At the G₀W₀@r2SCAN level, rutile TiO2 in P42/mnm (start: r²SCAN) shows a smallest direct quasiparticle gap from G0W0 on top of r2SCAN of 3.38 eV and a minimum direct gap minus fundamental gap from G0W0 on top of r2SCAN of 0.00 eV. Experiment gives it a smallest direct gap of 3.2 eV (rutile).
At the G₀W₀@r2SCAN level, InOI in No. 59 (start: r²SCAN) shows a smallest direct quasiparticle gap from G0W0 on top of r2SCAN of 2.88 eV and a minimum direct gap minus fundamental gap from G0W0 on top of r2SCAN of 0.23 eV.
According to G₀W₀@r2SCAN, ThNBr in P4/nmm (start: r²SCAN) has a smallest direct quasiparticle gap from G0W0 on top of r2SCAN of 4.59 eV and a minimum direct gap minus fundamental gap from G0W0 on top of r2SCAN of 0.34 eV.
At the G₀W₀@r2SCAN level, LuAgSe2 in No. 113 (start: r²SCAN) shows a smallest direct quasiparticle gap from G0W0 on top of r2SCAN of 2.07 eV and a minimum direct gap minus fundamental gap from G0W0 on top of r2SCAN of 0.00 eV.
At the G₀W₀@r2SCAN level, AcOBr in No. 129 shows a smallest direct quasiparticle gap from G0W0 on top of r2SCAN of 6.28 eV and a minimum direct gap minus fundamental gap from G0W0 on top of r2SCAN of 0.00 eV.
At the G₀W₀@r2SCAN level, CaGaAlAs2 in No. 160 (start: r²SCAN) shows a smallest direct quasiparticle gap from G0W0 on top of r2SCAN of 1.10 eV and a minimum direct gap minus fundamental gap from G0W0 on top of r2SCAN of 0.09 eV.
According to G₀W₀@r2SCAN, Ge2As2Te5 in No. 164 has a smallest direct quasiparticle gap from G0W0 on top of r2SCAN of 0.60 eV and a minimum direct gap minus fundamental gap from G0W0 on top of r2SCAN of 0.12 eV.
According to G₀W₀@r2SCAN, GaAlSb2 in No. 156 (start: r²SCAN) has a smallest direct quasiparticle gap from G0W0 on top of r2SCAN of 1.01 eV and a minimum direct gap minus fundamental gap from G0W0 on top of r2SCAN of 0.00 eV.
According to G₀W₀@r2SCAN, half-Heusler LiZnAs in F-43m has a smallest direct quasiparticle gap from G0W0 on top of r2SCAN of 1.72 eV and a minimum direct gap minus fundamental gap from G0W0 on top of r2SCAN of 0.00 eV. In the lab, it shows a band gap of 1.51 eV (300 K, optical absorption edge).
At the G₀W₀@r2SCAN level, half-Heusler HfIrSb in F-43m (start: r²SCAN) shows a smallest direct quasiparticle gap from G0W0 on top of r2SCAN of 1.61 eV and a minimum direct gap minus fundamental gap from G0W0 on top of r2SCAN of 0.00 eV.
According to G₀W₀@r2SCAN, Hg2WO4 in C2/c (start: r²SCAN) has a smallest direct quasiparticle gap from G0W0 on top of r2SCAN of 3.17 eV and a minimum direct gap minus fundamental gap from G0W0 on top of r2SCAN of 0.15 eV.
According to G₀W₀@r2SCAN, RbHClF in No. 31 has a smallest direct quasiparticle gap from G0W0 on top of r2SCAN of 9.06 eV and a minimum direct gap minus fundamental gap from G0W0 on top of r2SCAN of 0.02 eV.